First-principles data

monoclinic Ba2CaGeTe4 (P2/m) (lattice fixed to that of Ba2CaSnTe4) was studied in DFT (PBEsol) (remark: without LO-TO splitting), where its highest optical phonon frequency at Γ equals 171 1/cm.
Within HSE06+D3, HgAt2 (P42/nmc) (remark: without LO-TO splitting) is found to have a highest optical phonon frequency at Γ of 120 1/cm.
Within DFT-LDA, pyrite-type SiN2 ((001) biaxial strain, ε = +2.4%) (remark: without LO-TO splitting) is found to have a highest optical phonon frequency at Γ of 1011 1/cm.
Within r2SCAN meta-GGA, Ba3Sr3P3ICl2 (Cm) (-3.6% biaxial strain in the (001) plane) (remark: without LO-TO splitting) is found to have a highest optical phonon frequency at Γ of 265 1/cm.
Within DFT (PBEsol), cubic CoMn (Pm-3m) (remark: without LO-TO splitting) is found to have a highest optical phonon frequency at Γ of 274 1/cm.
rhombohedral Sc6WO12 (R-3) (strained +1.8% in shear between [1-100] and [0001]) was studied in HSE06 hybrid DFT (remark: without LO-TO splitting), where its highest optical phonon frequency at Γ equals 860 1/cm.
orthorhombic lithium stannate (Cmmm) (uniaxially strained by +2.4% along [100]) was studied in DFT (PBEsol) (remark: without LO-TO splitting), where its highest optical phonon frequency at Γ equals 614 1/cm.
Within r2SCAN meta-GGA, orthorhombic Li4CuNBrCl (Imm2) (remark: without LO-TO splitting) is found to have a highest optical phonon frequency at Γ of 764 1/cm.
Within rVV10, MgSnO2 (I4mm) (+0.5% biaxial strain in the (100) plane) (remark: without LO-TO splitting) is found to have a highest optical phonon frequency at Γ of 554 1/cm.
Within DFT (PBEsol), tetragonal NbRh2Cu (P4/mmm) (remark: without LO-TO splitting) is found to have a highest optical phonon frequency at Γ of 232 1/cm.
KZn2BS3Cl2 (R32) was studied in DFT (PBEsol) (remark: without LO-TO splitting), where its highest optical phonon frequency at Γ equals 860 1/cm.
rhombohedral WIr3O8 (R-3) was studied in PET-MAD-S 1.6 (machine-learned potential) (remark: without LO-TO splitting), where its highest optical phonon frequency at Γ equals 691 1/cm.
Sc2ZnPd (Fm-3m) was studied in HSE06 hybrid DFT (remark: without LO-TO splitting), where its highest optical phonon frequency at Γ equals 233 1/cm.
hexagonal La2PtPdP2 (P-6m2) was studied in HSE06 hybrid DFT (remark: without LO-TO splitting), where its highest optical phonon frequency at Γ equals 279 1/cm.
Within r2SCAN+D3(BJ), trigonal InSiTe3 (P-31m) (uniaxially strained by -2.4% along [1-100]) (remark: without LO-TO splitting) is found to have a highest optical phonon frequency at Γ of 491 1/cm.
tetragonal Si2C3 (I-4m2) was studied in r2SCAN meta-GGA (remark: without LO-TO splitting), where its highest optical phonon frequency at Γ equals 1031 1/cm.
orthorhombic TiWRuAl3 (Amm2) was studied in DFT (PBEsol) (remark: without LO-TO splitting), where its highest optical phonon frequency at Γ equals 392 1/cm.
TiVW2 (F-43m) was studied in HSE06 hybrid DFT (remark: without LO-TO splitting), where its highest optical phonon frequency at Γ equals 279 1/cm.
RbKBi2F8 (C2/m) was studied in PET-MAD-S 1.6 (machine-learned potential) (remark: without LO-TO splitting), where its highest optical phonon frequency at Γ equals 423 1/cm.
Within r2SCAN meta-GGA, tetragonal ordered Mg0.25Cd0.75O (P-4m2) (remark: without LO-TO splitting) is found to have a highest optical phonon frequency at Γ of 545 1/cm.
ZrPtSSe3 (Pm) (on the lattice of TiPtSSe3) was studied in r2SCAN+D3(BJ) (remark: without LO-TO splitting), where its highest optical phonon frequency at Γ equals 402 1/cm.
TiPd7 (I4/mmm) (+2.4% biaxial strain in the (100) plane, other dimensions held) was studied in EAM (force field) (remark: without LO-TO splitting), where its highest optical phonon frequency at Γ equals 227 1/cm.
tetragonal niobium arsenide (I4_1md) was studied in DFT (PBEsol) (remark: without LO-TO splitting), where its highest optical phonon frequency at Γ equals 271 1/cm. Experimentally, it has a highest zone-centre phonon of 268.2 cm⁻¹ (non-centrosymmetric body-centred tetragonal (NbAs type), single crystal, 300 K, polarized micro-Raman).
trigonal Lu2O2Te (P-3m1) ((10-10) in-plane biaxial strain of +1%, no out-of-plane cell relaxation) was studied in PET-OMat-S (machine-learned potential) (remark: without LO-TO splitting), where its highest optical phonon frequency at Γ equals 454 1/cm.